{"formula": "Ca6InN5", "sg": "P63/mcm, hexagonal", "xc": "r²SCAN", "nearest-neighbour In–N distance [Å]": 2.05, "nearest-neighbour Ca–N distance [Å]": 2.33}
{"formula": "FeCr2IrO8", "sg": "Cmmm, orthorhombic", "xc": "r²SCAN+U", "volume-normalized absorption cross section of a small nanosphere in water (400–700 nm) [μm²/μm³]": 16, "volume-normalized absorption cross section of a small nanosphere in water (700–1350 nm) [μm²/μm³]": 15}
{"formula": "Sr(AsF3)(AsF6)2", "sg": "P212121", "xc": "r²SCAN", "electron density-of-states effective mass [m0]": 4.5, "effective density of states for electrons at T = 300 K [cm⁻³]": 2.4e+20, "splitting between the lowest and second-lowest conduction bands [eV]": 0.00, "hole density-of-states effective mass [m0]": 20, "valence band effective density of states Nv at 300 K [cm⁻³]": 2.2e+21, "energy separation between the two highest valence bands [eV]": 0.00}
{"formula": "α-terbium metaborate", "xc": "r²SCAN", "average atomic basin volume of terbium from Bader analysis [Å^3]": 13.3, "average atomic basin volume of boron from Bader analysis [Å^3]": 1.3, "average atomic basin volume of oxygen from Bader analysis [Å^3]": 13.1}
{"formula": "CuMgF6", "sg": "P312, trigonal", "xc": "r²SCAN", "mean atomic volume [Å^3/atom]": 10.9}
{"formula": "BaCaAg", "sg": "Pmm2", "xc": "r²SCAN", "mean atomic volume [Å^3/atom]": 40.9}
{"formula": "BiCu3O6", "sg": "Cmmm, orthorhombic", "xc": "r²SCAN", "enthalpy of formation [eV/atom]": -0.72}
{"formula": "C6H13NO3", "sg": "P-1, triclinic", "xc": "r²SCAN+rVV10", "C44 [GPa]": 8.3, "C55 [GPa]": 7.3, "C66 [GPa]": 10.1, "C14 [GPa]": -2.4, "C15 [GPa]": -0.4, "C16 [GPa]": 2.7}
{"formula": "La2Pt4Sb3As", "sg": "P-4m2, tetragonal", "xc": "r²SCAN", "mean imaginary part of the interband dielectric function from 800 to 2500 nm": 32}
{"formula": "Sc6NiCu5", "sg": "Cmmm, orthorhombic", "xc": "r²SCAN", "reflectivity (450 nm) [%]": 32, "reflectivity (550 nm) [%]": 36, "reflectivity (633 nm) [%]": 45, "reflectivity (650 nm) [%]": 48}
{"formula": "Ca2Pt2Al3", "sg": "C2/m", "xc": "r²SCAN", "G-modulus [GPa]": 47.9, "elastic modulus (E) [GPa]": 120, "Poisson's ratio": 0.25, "density [g/cc]": 6.48, "K [GPa]": 75.9, "universal anisotropy index A^U": 1.3}
{"formula": "Hf2Co2Al", "sg": "Cmmm, orthorhombic", "xc": "r²SCAN", "enthalpy of formation [eV/atom]": -0.33}
{"formula": "ZrTi2Rh3", "sg": "P4/mmm, tetragonal", "xc": "r²SCAN", "real relative permittivity (n² − k²) at 633 nm": -1.2, "imaginary part of the relative permittivity at 633 nm": 20}
{"formula": "Ag2Cu2F5", "sg": "Cm, monoclinic", "xc": "r²SCAN", "μ_0M_s [T]": 0.099, "degree of spin polarisation at the Fermi energy [%]": -100}
{"formula": "Ca6P2NS", "sg": "P21/c", "xc": "r²SCAN", "mean atomic volume [Å^3/atom]": 23.5}
{"formula": "Cu4CdZnSn2S8", "sg": "P-42m, tetragonal", "xc": "r²SCAN", "electric field gradient (EFG) Vzz at zinc nuclei [×10²¹ V/m²]": 0.97, "asymmetry parameter of the electric field gradient at Zn": 0.00, "magnitude of the Zn quadrupole coupling constant [MHz]": 2.86, "maximum zinc nuclear quadrupole resonance (NQR) frequency [MHz]": 0.859}
{"formula": "FeNi4Pt", "sg": "Cmmm", "xc": "r²SCAN", "real relative permittivity (n² − k²) at 633 nm": -11, "imaginary part of the relative permittivity at 633 nm": 29}
{"formula": "VN3S2Br2", "sg": "P-1, triclinic", "xc": "r²SCAN+rVV10", "mean atomic volume [Å^3/atom]": 20.4}
{"formula": "TiW", "sg": "P21/m, monoclinic", "xc": "r²SCAN", "average atomic basin volume of titanium from Bader analysis [Å^3]": 11.5, "average atomic basin volume of tungsten from Bader analysis [Å^3]": 20.7}
{"formula": "Fr2RbGaF6", "sg": "Fm-3m, cubic", "xc": "HSE06", "theoretical energy band gap [eV]": 8.04}
{"formula": "NaLa2CoO6", "sg": "P21/c, monoclinic", "xc": "r²SCAN+U", "average atomic basin volume of sodium from Bader analysis [Å^3]": 6.6, "average atomic basin volume of lanthanum from Bader analysis [Å^3]": 17.9, "average atomic basin volume of cobalt from Bader analysis [Å^3]": 6.3, "average atomic basin volume of oxygen from Bader analysis [Å^3]": 12.6}
{"formula": "Pt4Cu3", "sg": "R3, rhombohedral", "xc": "r²SCAN", "mean atomic volume [Å^3/atom]": 13.8}
{"formula": "SrRhBi", "sg": "P21/c", "xc": "r²SCAN+rVV10", "volume-normalized absorption cross section of a small nanosphere in water (400–700 nm) [μm²/μm³]": 20, "volume-normalized absorption cross section of a small nanosphere in water (700–1350 nm) [μm²/μm³]": 5.8}
{"formula": "La2BiSbTe2", "sg": "P-4m2", "xc": "r²SCAN+rVV10", "G-modulus [GPa]": 32.3, "elastic modulus (E) [GPa]": 81.7, "Poisson's ratio": 0.27, "density [g/cc]": 7.50, "K [GPa]": 57.4, "universal anisotropy index A^U": 0.84}
{"formula": "SrAg2RuF8", "sg": "P2/m, monoclinic", "xc": "HSE06", "theoretical energy band gap [eV]": 2.26}
{"formula": "LiBiIn4S8", "sg": "R3m, rhombohedral", "xc": "r²SCAN", "distance to the convex hull [meV/atom]": 26, "cohesion energy [eV/atom]": 3.44, "density [g/cc]": 4.68, "formation energy per atom including spin-orbit coupling [eV/atom]": -0.767}
{"formula": "YFe", "sg": "R-3m, rhombohedral", "xc": "r²SCAN+rVV10", "reflectivity (450 nm) [%]": 53, "reflectivity (550 nm) [%]": 50, "reflectivity (633 nm) [%]": 48, "reflectivity (650 nm) [%]": 47}
{"formula": "La3Mg2Zn9", "sg": "Immm, orthorhombic", "xc": "r²SCAN", "enthalpy of formation [eV/atom]": -0.34}
{"formula": "Rb3MgPa3S8", "sg": "R-3m, rhombohedral", "xc": "HSE06", "theoretical energy band gap [eV]": 0.00}
{"formula": "Na2Ge2Se5", "sg": "Pna21, orthorhombic", "xc": "r²SCAN+rVV10", "mean atomic volume [Å^3/atom]": 26.3, "experiment": "volume 26.54 Å³/atom (293 K, diffraction)"}
{"formula": "C10H10BrClN2OS", "sg": "P-1, triclinic", "xc": "HSE06", "theoretical min. direct gap [eV]": 3.36, "theoretical band-gap energy (incl. SOC) [eV]": 3.30}
{"formula": "LiOsO3", "sg": "R-3c", "xc": "r²SCAN", "enthalpy of formation [eV/atom]": -1.51}